Calculated properties

GGA-PBEsol gives CeNiPb [P63/mmc] a formation energy of -0.30 eV per atom.
r²SCAN+rVV10 predicts that Hf2SnSSe5 [P3m1] (+2% biaxial (0001) strain at constant perpendicular cell length) has an electron effective mass of 0.47 electron masses.
GGA-PBEsol predicts that AgInSe2 [P42/m] (remark: doubtful: it relaxed to a cell whose proportions differ from the given one's by over 8%) has a volume of 31.9 Å³ per atom. As measured, AgInSe2 (I-42d) has a volume of 27.27 Å³/atom (diffraction).
r²SCAN predicts that NaAuO2 [Cmcm] (+3% uniaxial deformation along [010]) has a calculated band gap of 1.44 eV.
optB88-vdW gives SrZrN2 [I-42d] (4.5 GPa) a calculated smallest direct gap of 2.654 eV.
GGA-PBEsol predicts that Ti12FeCo3 [C2/m] (-1% biaxial strain in the (001) plane) has a volume of 14.2 Å³ per atom.
HSE predicts that BaLa2PdO5 [P4/mbm] has a calculated smallest direct gap of 4.357 eV and a median energy of the optical transitions of 9.153 eV.
PBEsol+D3(BJ) gives Li2HgSiSe4 [Ama2] (remark: doubtful: it includes the strain energy of another functional's geometry) a formation energy of -0.71 eV per atom.
r²SCAN gives MgCd2Zn2O5 [P1] ((001) in-plane biaxial strain of -1%) an energy relative to the unstrained cell of 0.774 meV/atom and a mean in-plane stress, positive in tension of -0.875 GPa.
HSE gives Ag2Bi2ZrO4Se2 [I4/mmm] (-0.75% biaxial strain in the (001) plane) a calculated band gap of 1.41 eV.
MACE-MPA-0 (machine-learned potential) gives KNaNb2S6 [Cm] a volume of 23.5 Å³ per atom.
rVV10 gives FeGe2 [I4/mcm] a magnetic moment of 0.42 μB per atom.